Calculated properties

With PBEsol+SOC, we obtain for cubic ZrO2 [Fm-3m] (at 9 GPa) a computed E_g^dir of 3.874 eV. As measured, ZrO2 (monoclinic, P21/c) at ambient pressure has a smallest direct gap of 5.3 eV (electron energy loss spectroscopy).

Calculations on tetragonal MgScS2I [I-4m2] (+0.75% equibiaxial strain in (001)) with PBE0 yield a computed E_g^dir of 3.898 eV.

Calculations on orthorhombic HfZrSi2O8 [Pmm2] with PBE yield a computed E_g^dir of 1.580 eV.

With LAK, we obtain for tetragonal Ba2TiZrO6 [P4/mmm] (+2% strain along [100], no Poisson relaxation) a computed E_g^dir of 2.869 eV.

Calculations on rhombohedral SiGe2N4 [R3m] with WC yield a computed E_g^dir of 1.739 eV.

With PBEsol, we obtain for orthorhombic ordered PbS0.25Se0.75 [Pmm2] a computed E_g^dir of 0.241 eV.

Calculations on GaAlNP [P3m1] (+2% biaxial strain in the (0001) plane) with HSE06 yield a computed E_g^dir of 0.270 eV.

Calculations on α-GeTe ((10-10) in-plane biaxial strain of -2.4%, no out-of-plane cell relaxation) with PBE (remark: doubtful: the gap is so narrow that the bands may be crossed or inverted) yield a computed E_g^dir of 0.427 eV.

With GW (G0W0 from PBE), we obtain for CuInCl4 [P2/m] (at 8 GPa) a computed E_g^dir of 1.869 eV.

Calculations on rhombohedral ordered Ge0.4Si0.6 [R-3m] with HSE03 yield a computed E_g^dir of 1.584 eV.

With PBE, we obtain for trigonal ScIn2GaN4 [P3m1] (-2.4% equibiaxial strain in (0001)) a computed E_g^dir of 0.834 eV.

With HSE06@PBE, we obtain for β-AlGaO3 a computed E_g^dir of 5.144 eV. In experiments on AlGaO3 (alloy, R-3c), the band gap is 6.45 eV (film, XPS energy-loss onset).